Calculated properties

| crystal | symmetry | case | functional | remark | result | experiment |
|---|---|---|---|---|---|---|
| AlB₂P₃O₁₂ | P1, triclinic | - | r2SCAN meta-GGA | without LO-TO splitting | maximum zone-center phonon frequency (no LO-TO splitting) 1279 cm-1 | - |
| Sr₂H₂IBr | P4mm, tetragonal | - | r2SCAN+rVV10, for one domain at 0 K | - | magnitude of the longitudinal piezoelectric coefficient d33 along c 3.6 pC/N | - |
| ThSbAs | I4/mmm, tetragonal | - | DFT (PBEsol) | - | electron-phonon resistivity at 300 K 13.3 micro-ohm cm | - |
| Bi₂Te₂S | R3m, rhombohedral | - | HSE06 hybrid DFT | - | theoretical energy band gap 1.25 eV | Bi2Te2S (R-3m): band gap 0.22 eV (polycrystal, from the Seebeck coefficient against temperature) |
| NaTa(BO₃)₂ | R3̄, rhombohedral | gap: G0W0, wavelength: 589, thickness: 500 | G0W0 from r2SCAN | - | theoretical target G0W0 bandgap for the scissors-shifted spectrum 6.76 eV | - |
| ThRhGeH | P6̄m2, hexagonal | - | r2SCAN meta-GGA | - | volume per atom 16.1 Å3/atom | - |
| Li₃CoF₅ (lithium cobalt fluoride) | P2₁, monoclinic | - | r2SCAN+U | - | formation enthalpy -2.87 eV/atom | - |
| intermetallic Rh₂Sn₃ | P3̄m1, trigonal | - | r2SCAN meta-GGA | - | volume per atom 19.6 Å3/atom | - |